Simulation summary

Li2PbHfSe4 (space group Pmm2, orthorhombic), Sb replacing Pb (Sb_{Pb}), on 1 of 4 sublattice sites by PBEsol -> lattice constant a 3.880 Å, lattice constant b 5.443 Å, lattice constant c 8.511 Å, mean distance from the doped site to its 4 nearest neighbours 2.720 Å, change in volume per atom -1.844 %
ScTe (space group P63/mmc, hexagonal), Y replacing Sc (Y_{Sc}), dopant: Y, 25% by r2SCAN -> lattice constant a 4.178 Å, lattice constant c 14.01 Å, mean distance from the doped site to its 6 nearest neighbours 3.074 Å, change in volume per atom 3.766 %
LiGaS2 (space group R3m, rhombohedral) by PBE -> lattice constant a 3.607 Å, lattice constant c 19.57 Å, density 3.179 g/cm³, mean distance to the nearest neighbour 2.436 Å, shortest distance between two atoms 2.419 Å [expt.: LiGaS2 (Pna21): density 2.94 g/cm³ (calculated X-ray density)]
tetragonal rutile SnO2 by r2SCAN -> lattice constant a 4.766 Å, lattice constant c 3.208 Å, density 6.868 g/cm³, mean distance to the nearest neighbour 2.062 Å, mean distance from Sn to its 6 nearest neighbours 2.067 Å [expt.: a = 4.738, c = 3.187 Å (tetragonal), density 6.95 g/cm³ (298 K)]
ordered Cd0.5Zn0.5S0.5Se0.5 (space group P3m1, trigonal), Al replacing Zn (Al_{Zn}), on 1 of 9 sublattice sites by PBE -> lattice constant a 4.113 Å, lattice constant c 6.834 Å, mean distance from the doped site to its 4 nearest neighbours 2.385 Å, change in volume per atom 1.240 %
δ′-NbN (space group P63/mmc, hexagonal) by PBE -> lattice constant a 2.982 Å, lattice constant c 5.567 Å, density 8.282 g/cm³, mean distance to the nearest neighbour 2.214 Å, shortest distance between two atoms 2.214 Å [expt.: a = 2.968, c = 5.548 Å (hexagonal); NbN (phase not stated): density 8.4 g/cm³ (298 K)]
Bi3Sb3SeTe8 (space group P1, triclinic), As replacing Bi (As_{Bi}) (site 3 of 3), on 1 of 6 sublattice sites by PBE+D3(BJ) -> lattice constant a 4.276 Å, lattice constant b 10.34 Å, lattice constant c 11.28 Å, mean distance from the doped site to its 6 nearest neighbours 2.986 Å, change in volume per atom -1.360 %
NbMo3S4Se4 (space group Pm, monoclinic), Sb replacing Se (Sb_{Se}) (site 1 of 4), dopant: Sb, 25% by r2SCAN+D3(BJ) -> lattice constant a 5.675 Å, lattice constant b 3.207 Å, lattice constant c 13.29 Å, mean distance from the doped site to its 3 nearest neighbours 2.900 Å, change in volume per atom 3.126 %
monoclinic WP2 by PBE -> lattice constant a 8.526 Å, lattice constant b 3.190 Å, lattice constant c 7.508 Å, density 9.162 g/cm³, mean distance to the nearest neighbour 2.396 Å, β of the conventional cell 119.2 ° [expt.: a = 8.49, b = 3.162, c = 7.456 Å (alpha, monoclinic OsGe2-type, single crystal, single-crystal X-ray diffraction, on the paper's own axes), density 9.3 g/cm³ (α)]
CuI (space group R3m, rhombohedral), Zn replacing Cu (Zn_{Cu}) (site 4 of 4), dopant: Zn, 6.25% by PBEsol -> lattice constant a 4.218 Å, lattice constant c 41.75 Å, mean distance from the doped site to its 4 nearest neighbours 2.797 Å, change in volume per atom 2.174 %
Sr2CuO4 (space group I4/mmm, tetragonal), Ni replacing Cu (Ni_{Cu}), on 1 of 5 sublattice sites by LDA -> lattice constant a 3.786 Å, lattice constant c 12.07 Å, mean distance from the doped site to its 6 nearest neighbours 1.868 Å, change in volume per atom -0.411 %
ordered Ge0.75Si0.25O2 (space group P2/m, monoclinic), Cl replacing O (Cl_{O}) (site 4 of 4), dopant: Cl, 6.25% by r2SCAN -> lattice constant a 4.517 Å, lattice constant b 2.869 Å, lattice constant c 9.197 Å, mean distance from the doped site to its 3 nearest neighbours 2.332 Å, change in volume per atom 10.73 %
Ti5CP4 (space group C2/m) by PBEsol -> lattice constant a 5.818 Å, lattice constant b 3.359 Å, lattice constant c 14.33 Å
ordered PtSe1.25Te0.75 (space group P3m1, trigonal) by PBE+D3(BJ) -> lattice constant a 3.885 Å, lattice constant c 19.54 Å
MoAl12 (space group Im-3, cubic) by PBE -> lattice constant a 7.584 Å, density 3.196 g/cm³, mean distance to the nearest neighbour 2.733 Å, shortest distance between two atoms 2.733 Å [expt.: a = 7.575 Å (body-centred cubic), density 3.28 g/cm³ (pycnometric)]
ordered Si0.5Ge0.5 (space group Pmma, orthorhombic), Ta replacing Si (Ta_{Si}), on 1 of 16 sublattice sites by PBEsol -> lattice constant a 3.949 Å, lattice constant b 3.946 Å, lattice constant c 5.582 Å, mean distance from the doped site to its 4 nearest neighbours 2.508 Å, change in volume per atom 1.432 %
ZnS, (10-10)-oriented film, thickness t ≈ 13 Å by PBE -> lattice constant a 3.846 Å, lattice constant b 6.307 Å, mean distance to the nearest neighbour 2.311 Å, height between the outermost atoms 11.43 Å
Li2NbBiO6 (space group R-3) by PBEsol -> lattice constant a 5.211 Å, lattice constant c 14.31 Å, density 6.095 g/cm³, mean distance to the nearest neighbour 1.972 Å, shortest distance between two atoms 1.954 Å
HfSnSe4 (space group P-3m1, trigonal), Cl replacing Se (Cl_{Se}) (next to 3 Hf), on 1 of 16 sublattice sites by PBE+D3(BJ) -> lattice constant a 3.760 Å, lattice constant c 12.17 Å, mean distance from the doped site to its 3 nearest neighbours 2.680 Å, change in volume per atom -0.861 %
TiTaAl2 (space group C2/m), Zn substituting for Al (next to 4 Al, 5 Ta and 3 Ti), 1 in 18 by LDA -> lattice constant a 11.72 Å, lattice constant b 3.929 Å, lattice constant c 8.986 Å, mean distance from the doped site to its 12 nearest neighbours 2.795 Å, change in volume per atom -0.320 %
GeSiN2O (space group P21, monoclinic) by PBEsol -> lattice constant a 5.372 Å, lattice constant b 4.988 Å, lattice constant c 5.388 Å, density 3.725 g/cm³, mean distance to the nearest neighbour 1.699 Å, β of the conventional cell 116.7 °
ordered Ge0.5SiSn0.5C (space group P3m1, trigonal) by PBE -> lattice constant a 3.523 Å, lattice constant c 8.818 Å
hexagonal Mn5Si3 (space group P63/mcm, hexagonal) by PBE -> lattice constant a 6.889 Å, lattice constant c 4.782 Å [expt.: a = 6.91, c = 4.81 Å (hexagonal D8_8, 300 K)]
CuInSnO4 (space group Imma, orthorhombic) by PBEsol -> lattice constant a 6.037 Å, lattice constant b 6.430 Å, lattice constant c 9.158 Å
FePt2Ni (space group P4/mmm, tetragonal), Cu replacing Fe (Cu_{Fe}), dopant: Cu, 12.5% by PBE -> lattice constant a 3.859 Å, lattice constant c 3.686 Å, mean distance from the doped site to its 12 nearest neighbours 2.707 Å, change in volume per atom -0.229 %
InAl2Sb3 (space group Cm, monoclinic) by r2SCAN -> lattice constant a 7.719 Å, lattice constant b 13.36 Å, lattice constant c 4.457 Å
Pb2STe (space group P4/mmm) by r2SCAN -> lattice constant a 4.447 Å, lattice constant c 6.293 Å, density 7.660 g/cm³, mean distance to the nearest neighbour 3.144 Å, mean distance from S to its 6 nearest neighbours 3.145 Å
YHfTi2 (space group Pmm2) by PBE -> lattice constant a 3.178 Å, lattice constant b 4.926 Å, lattice constant c 5.664 Å, density 6.801 g/cm³, mean distance to the nearest neighbour 3.006 Å, mean distance from Ti to its 12 nearest neighbours 3.160 Å
W2CuAl5 (space group P4/mmm, tetragonal) by PBEsol -> lattice constant a 3.754 Å, lattice constant c 8.187 Å
1T-PtSe2, biaxially strained by +2.4% in the (0001) plane by PBE+D3(BJ) -> lattice constant a 3.862 Å, lattice constant c 4.675 Å [expt.: unstrained PtSe2 (CdI2 type (C6), P-3m1): a = 3.72, c = 5.06 Å]
Hf7ZrCN7 (space group P1), O substituting for N (site 4 of 7), 1 in 14 by r2SCAN -> lattice constant a 3.161 Å, lattice constant b 5.472 Å, lattice constant c 11.35 Å, mean distance from the doped site to its 6 nearest neighbours 2.330 Å, change in volume per atom 0.038 %
Sc2O3 (space group C2/m, monoclinic) by PBEsol -> lattice constant a 11.79 Å, lattice constant b 3.137 Å, lattice constant c 6.720 Å, density 3.863 g/cm³, mean distance to the nearest neighbour 2.024 Å, β of the conventional cell 107.4 ° [expt.: Sc2O3 (body-centred cubic, Ia-3): density 3.864 g/cm³]